{"formula": "BeSO4", "sg": "I-4", "case": "+2.4% biaxial strain in the (001) plane", "xc": "GLLB-SC", "remark": "doubtful", "hole mass (harmonic mean over directions) [m_e]": 7.617}
{"formula": "HfSiC₂", "sg": "#160", "xc": "rev-vdW-DF2", "remark": "doubtful", "hole mass (harmonic mean over directions) [m_e]": 1.286}
{"formula": "zinc-blende BeS", "sg": "F-43m", "xc": "PBEsol", "hole mass (harmonic mean over directions) [m_e]": 0.453, "shear modulus (Hill average) [GPa]": 66.22, "Young's modulus (Hill average) [GPa]": 162.0, "elastic constant C11 [GPa]": 160.5, "elastic constant C12 [GPa]": 65.87}
{"formula": "ilmenite-type MgGeO₃", "sg": "#148", "xc": "LDA", "hole mass (harmonic mean over directions) [m_e]": 1.951}
{"formula": "NaSrSb", "sg": "#189", "xc": "PBEsol", "hole mass (harmonic mean over directions) [m_e]": 0.243, "shear modulus (Hill average) [GPa]": 22.97, "Young's modulus (Hill average) [GPa]": 55.38, "elastic constant C11 [GPa]": 56.07, "elastic constant C12 [GPa]": 14.50}
{"formula": "delafossite CuAlO₂", "sg": "#166", "xc": "PBEsol", "remark": "doubtful", "hole mass (harmonic mean over directions) [m_e]": 2.252, "experiment": "hole mass = 0.6 m_e (delafossite 3R, single crystal, in the basal plane, 300 K, ARPES)"}
{"formula": "LiF", "sg": "#225", "case": "+1.5% uniaxial strain along [001]", "xc": "r2SCAN", "hole mass (harmonic mean over directions) [m_e]": 2.265, "energy relative to the unstrained cell [meV/atom]": 0.491, "uniaxial stress, positive in tension [GPa]": 1.720}
{"formula": "chalcopyrite AgAlTe₂", "xc": "optB88-vdW", "hole mass (harmonic mean over directions) [m_e]": 0.255}